Nb4Co4Ga2SbAs (space group I-4) | DFT-PBEsol | atomic volume 15.5 Å^3/atom
GaBiO4 (space group Cmmm, No. 65) | DFT-r2SCAN | atomic volume 11.8 Å^3/atom
KHg2AlS4 (space group I222, No. 23) | DFT-PBEsol | atomic volume 25.3 Å^3/atom
Pd10InHgSe2 (space group I4/mmm, No. 139) | DFT-PBEsol | atomic volume 16.1 Å^3/atom
LaTiSi (space group P4/nmm, No. 129) | DFT-PBEsol | atomic volume 21.7 Å^3/atom
CsCd4PAs2 (space group P4/mmm, No. 123) | DFT-r2SCAN | atomic volume 27.4 Å^3/atom
CdS (space group R3m) | DFT-r2SCAN | atomic volume 25.4 Å^3/atom [measured: CdS (F-43m): volume 24.81 Å³/atom (diffraction)]
WSiO4 (space group I41md, No. 109) | DFT-r2SCAN | atomic volume 9.5 Å^3/atom
Hf6CuTe2 (space group P-62m, No. 189) | MACE-MPA-0 (machine-learned potential) | atomic volume 20.8 Å^3/atom
TiNiSi-type MnCoGe | DFT-r2SCAN | atomic volume 13.0 Å^3/atom
Sr2Sn3O8 (space group C2/m, No. 12) | SevenNet-l3i5 (machine-learned potential) | atomic volume 15.5 Å^3/atom
In2Al3GaN6 (space group Pm, No. 6) | DFT-HSE06 | atomic volume 12.1 Å^3/atom
Ba2CaUO6 (space group P21/c, No. 14) | DFT-PBEsol | atomic volume 16.0 Å^3/atom
Mg2SeIBr (space group C2/m, No. 12) | rVV10 | atomic volume 26.9 Å^3/atom
GaAlPSb (space group Cm, No. 8) | DFT-PBEsol | atomic volume 24.2 Å^3/atom
TiCo2Se3 (space group P21/m, No. 11) | rVV10 | atomic volume 19.4 Å^3/atom
PtNi2Ga (space group I-4m2, No. 119) | DFT-r2SCAN | atomic volume 12.5 Å^3/atom
NbSn2 (space group I4/mmm, No. 139) | r2SCAN+D3(BJ)-ATM | atomic volume 20.5 Å^3/atom [measured: NbSn2 (Fddd): volume 22.19 Å³/atom (diffraction)]
ThSb (space group Pm-3m) | DFT-PBEsol | atomic volume 27.6 Å^3/atom [measured: ThSb (Fm-3m): volume 31.52 Å³/atom (diffraction)]
BaSrTiRuO6 (space group F-43m, No. 216) | SevenNet-0 (machine-learned potential) | atomic volume 12.8 Å^3/atom
Y3BiTe2 (space group C2/m, No. 12) | DFT-r2SCAN | atomic volume 30.1 Å^3/atom
Zr2N (space group P-3m1, No. 164) | DFT-PBEsol | atomic volume 16.0 Å^3/atom
cobalt digermanide (space group Fm-3m, No. 225) | DFT-r2SCAN | atomic volume 14.6 Å^3/atom
As2OSeS (space group C2/m, No. 12) | HSE06+D3 | atomic volume 20.2 Å^3/atom
La3MoW2N6 (space group C2/m) | PET-OMAD-S (machine-learned potential) | atomic volume 14.3 Å^3/atom
BaCaAu2 (space group P4/mmm, No. 123) | DFT-PBEsol | atomic volume 26.2 Å^3/atom
CaPtIn6 (space group P4/mmm, No. 123) | PET-OMat-S (machine-learned potential) | atomic volume 26.3 Å^3/atom
CdHg2S3 (space group Cc, No. 9) | DFT-r2SCAN | atomic volume 25.8 Å^3/atom
Au2GaSn2 (space group Cmc21) | DFT-PBEsol | atomic volume 23.6 Å^3/atom
MgCdCu3Ga (space group P63mc) | DFT-PBEsol | atomic volume 14.4 Å^3/atom
W4Te5S3 (space group Cm) | r2SCAN+rVV10 | atomic volume 23.0 Å^3/atom
Ba2YOsO6 (space group Fm-3m, No. 225) | DFT-PBEsol (remark: not the ground state) | atomic volume 14.4 Å^3/atom